First-principles data

Crystal & Space group & Theory & Remark & Highest zone-center phonon frequency [cm-1] & experimental value \\
\hline
AgYP₂S₆ & P-31c & r²SCAN+rVV10 & without LO-TO splitting & 567 & - \\
brenkite (Ca₂CO₃F₂) & - & DFT (r2SCAN) & without LO-TO splitting & 1534 & - \\
AlIrFeZr & F-43m & DFT (r2SCAN) & without LO-TO splitting & 296 & - \\
YMoN3 & P21/m & DFT (r2SCAN) & without LO-TO splitting & 953 & - \\
MnK₄Cl₆ & Im-3m & r²SCAN+U+rVV10 & has imaginary modes; without LO-TO splitting & 223 & - \\
RuSr₂BaO₅ & Immm & DFT (r2SCAN) & has imaginary modes; without LO-TO splitting & 649 & - \\
CsC4O3SF9 & P21 & r²SCAN+rVV10 & without LO-TO splitting & 1337 & - \\
Ba₂P₇Br & P2₁/m & r²SCAN+rVV10 & without LO-TO splitting & 480 & - \\
Sr4FeSbO8 & Cmmm & r²SCAN+U & has imaginary modes; without LO-TO splitting & 777 & - \\
xenotime YPO4 & I41/amd & DFT (r2SCAN) & without LO-TO splitting & 1057 & highest zone-centre phonon 1058 cm⁻¹ (Raman) \\
BaSi₂S₅ & Fd-3m & r²SCAN+rVV10 & has imaginary modes; without LO-TO splitting & 617 & - \\
Cs₃SbS₃ & P2₁3 & r²SCAN+rVV10 & without LO-TO splitting & 341 & - \\
NiK₂P₂ & Cmcm & DFT (r2SCAN) & without LO-TO splitting & 503 & - \\
LaBa₂SbO₆ & R-3 & DFT (r2SCAN) & without LO-TO splitting & 721 & - \\
MoZnBa₂O₆ & Fm-3m & DFT (r2SCAN) & without LO-TO splitting & 779 & highest zone-centre phonon 785 cm⁻¹ (powder, Raman) \\
MgInGaF6 & P312 & DFT (r2SCAN) & without LO-TO splitting & 519 & - \\